Calculated properties

We ran PET-OMat-S (machine-learned potential) on NiCu [Pm-3m, no. 221] (using the PdCu cell parameters) (remark: without LO-TO splitting) and found that its highest-frequency Γ mode without LO–TO splitting is 175 cm-1.
When Si7C [Amm2, no. 38] (using the Ge7C cell parameters) is calculated with PET-OMat-S (machine-learned potential) (remark: without LO-TO splitting), the highest-frequency Γ mode without LO–TO splitting is 523 cm-1.
When La2AsS [P4/mmm, no. 123] is calculated with AM05 (remark: without LO-TO splitting), the highest-frequency Γ mode without LO–TO splitting is 233 cm-1.
We ran PET-OMAD-S (machine-learned potential) on fluorite CdF2 [Fm-3m, no. 225] (remark: without LO-TO splitting) and found that its highest-frequency Γ mode without LO–TO splitting is 301 cm-1. Measurements on it find a highest zone-centre phonon of 315 cm⁻¹ (300 K, Raman scattering).
When CoGaGe [F-43m, no. 216] is calculated with PET-OMAD-S (machine-learned potential) (remark: without LO-TO splitting), the highest-frequency Γ mode without LO–TO splitting is 223 cm-1.
We ran r²SCAN on V5Ga [Cmmm, no. 65] (remark: without LO-TO splitting) and found that its highest-frequency Γ mode without LO–TO splitting is 319 cm-1.
When LaBi2O4Cl [P4/mmm, no. 123] is calculated with PET-OMat-S (machine-learned potential) (remark: without LO-TO splitting), the highest-frequency Γ mode without LO–TO splitting is 519 cm-1.
We ran r²SCAN on Cd4S3Se [I4/mmm, no. 139] (uniaxially strained by +2% along [100]) (remark: without LO-TO splitting) and found that its highest-frequency Γ mode without LO–TO splitting is 255 cm-1.
We ran PET-OMat-S (machine-learned potential) on PbCd2Hg2Se5 [I-4m2, no. 119] (remark: without LO-TO splitting) and found that its highest-frequency Γ mode without LO–TO splitting is 165 cm-1.
We ran MACE-MPA-0+D3(BJ) (machine-learned potential) on K2Na2TiTe4 [C222, no. 21] (biaxially strained by -1% in the (100) plane) (remark: without LO-TO splitting) and found that its highest-frequency Γ mode without LO–TO splitting is 296 cm-1.
We ran r²SCAN on BaLaAuO4 [I4mm, no. 107] (using the BaLaCuO4 cell parameters) (remark: without LO-TO splitting) and found that its highest-frequency Γ mode without LO–TO splitting is 825 cm-1.
We ran N12 on pyrite-type SnO2 [Pa-3, no. 205] (remark: without LO-TO splitting) and found that its highest-frequency Γ mode without LO–TO splitting is 641 cm-1. Measurements on SnO2 (rutile, P42/mnm) find a highest zone-centre phonon of 779.5 cm⁻¹ (powder, 80 K, Raman spectroscopy).
We ran GGA-PBEsol on Ba2LuPO6 [Fm-3m, no. 225] (biaxially strained by +1.6% in the (001) plane) (remark: without LO-TO splitting) and found that its highest-frequency Γ mode without LO–TO splitting is 735 cm-1.
We ran PET-OMat-S (machine-learned potential) on Pb2Cd3S3Te2 [R3m, no. 160] (remark: without LO-TO splitting) and found that its highest-frequency Γ mode without LO–TO splitting is 246 cm-1.
We ran GGA-PBEsol on Mg2Sn4S5Se [Pmm2, no. 25] (remark: without LO-TO splitting) and found that its highest-frequency Γ mode without LO–TO splitting is 284 cm-1.
When Ga3GeCN3 [Pm, no. 6] is calculated with GGA-PBEsol (remark: without LO-TO splitting), the highest-frequency Γ mode without LO–TO splitting is 736 cm-1.
We ran PET-OMat-S (machine-learned potential) on B5N4P [Imm2, no. 44] (remark: without LO-TO splitting) and found that its highest-frequency Γ mode without LO–TO splitting is 1091 cm-1.
When Mg6Ga2N [Fm-3m] is calculated with r²SCAN (remark: without LO-TO splitting), the highest-frequency Γ mode without LO–TO splitting is 499 cm-1.
When LaGaSe2 [P21, no. 4] (at 2 GPa) is calculated with PET-OMAD-S (machine-learned potential) (remark: without LO-TO splitting), the highest-frequency Γ mode without LO–TO splitting is 208 cm-1.
We ran r²SCAN on LuNbO4 [P2/c] (remark: without LO-TO splitting) and found that its highest-frequency Γ mode without LO–TO splitting is 807 cm-1.
When SrPdF6 [Fm-3m, no. 225] (biaxially strained by +2% in the (001) plane) is calculated with HSEsol (remark: without LO-TO splitting), the highest-frequency Γ mode without LO–TO splitting is 639 cm-1.
When NbCu2 [Immm, no. 71] is calculated with GGA-PBEsol (remark: without LO-TO splitting), the highest-frequency Γ mode without LO–TO splitting is 232 cm-1.
We ran GGA-PBEsol on Ag3SO4F [P-43m, no. 215] (remark: without LO-TO splitting) and found that its highest-frequency Γ mode without LO–TO splitting is 1018 cm-1.
We ran r2SCAN+D3(BJ) on ZnV2O6 [Amm2, no. 38] (at 4 GPa) (remark: without LO-TO splitting) and found that its highest-frequency Γ mode without LO–TO splitting is 1079 cm-1. In experiments on ZnV2O6 (C2/m) at ambient pressure, the highest zone-centre phonon is 914 cm⁻¹ (powder, Raman).
When wurtzite ZnSe [P63mc, no. 186] (biaxially strained by -4.5% in the (10-10) plane) is calculated with r2SCAN+D4 (remark: without LO-TO splitting), the highest-frequency Γ mode without LO–TO splitting is 247 cm-1. As measured, unstrained ZnSe (zincblende, F-43m) has a highest zone-centre phonon of 207 cm⁻¹ (Raman scattering).
We ran SevenNet-l3i5 (machine-learned potential) on Lu2In [P63/mmc] (on the lattice of Y2In) (remark: without LO-TO splitting) and found that its highest-frequency Γ mode without LO–TO splitting is 95 cm-1.
We ran PET-MAD-S 1.6 (machine-learned potential) on Na2AcYS4 [P2/m, no. 10] (at 1.5 GPa) (remark: without LO-TO splitting) and found that its highest-frequency Γ mode without LO–TO splitting is 298 cm-1.
When GaAlP2 [Pmm2, no. 25] is calculated with r²SCAN (remark: without LO-TO splitting), the highest-frequency Γ mode without LO–TO splitting is 456 cm-1.
When Ti3AlC [Pm-3m, no. 221] ((001)-plane biaxial strain: +2.4%, cell clamped out of plane) is calculated with HSE (remark: without LO-TO splitting), the highest-frequency Γ mode without LO–TO splitting is 710 cm-1.
When Pt3Al [Pm-3m] (-3.6% biaxial strain in the (001) plane) is calculated with HSE (remark: without LO-TO splitting), the highest-frequency Γ mode without LO–TO splitting is 248 cm-1.
When TaCu3Al2 [P4/mmm, no. 123] is calculated with optPBE-vdW (remark: without LO-TO splitting), the highest-frequency Γ mode without LO–TO splitting is 285 cm-1.
When ScSb3Se3Te3 [Pm, no. 6] is calculated with rVV10 (remark: without LO-TO splitting), the highest-frequency Γ mode without LO–TO splitting is 212 cm-1.